DFT results

compound; symmetry; system; functional; remark; result; expt.
HfSSe; P3m1; -; DFT (LDA); -; hole effective mass (harmonic mean over directions) 0.255 m0; -
SiGeN2O; #4; -; SevenNet-0 (machine-learned potential); -; formation energy from the elements -1.14 eV/atom; -
β-Ge3N4; #176; -; DFT (LDA); doubtful: it includes the strain energy of another functional's geometry; formation energy from the elements -0.45 eV/atom; Ge3N4 (phase not stated): formation enthalpy -65.27 kJ/mol (298 K)
CdZnTe2; P3m1; neutral Te vacancy (next to 3 Cd and 1 Zn), 36-atom cell; HSE06@PBE; -; "computed largest energy gap near the Fermi level 1.728 eV; computed energy separation between the highest filled and lowest empty states 1.728 eV"; -
SnSSe; #186; freestanding sheet, 2 monolayers; HSEsol; doubtful; conduction band minimum below the vacuum level 5.47 eV; -
CoNiGeSi; P21; -; DFT-PBEsol; -; volume per atom 11.5 Å3/atom; -
AlGaN2; #29; (1 0 0)-oriented surface, 8.2 Å thick film; DFT-PBE; -; ionisation energy 5.62 eV; -
rocksalt TiN; -; -; DFT (r2SCAN); -; DOS near E_F (about ±0.4 eV) 0.409 states/eV per atom; -
In8AsP3Sb4; #156; -; DFT-PBE; -; alloy formation enthalpy from the P3m1 parent compounds In2PSb and In2AsSb 0.083 meV atom⁻¹; -
MnBi; #194; -; DFT-PBE; -; formation energy from the elements 0.21 eV/atom; formation enthalpy -19.7 kJ/mol
TiO2; P3121; (10-11) surface, 7.8 Å film; SCAN; -; conduction band minimum below the vacuum level 4.45 eV; TiO2 (rutile, P42/mnm): electron affinity 4 eV
heazlewoodite (Ni3S2); -; (10-11)-oriented surface, 8.1 Å thick film; DFT-PBE; -; surface formation energy 0.66 J m-2; -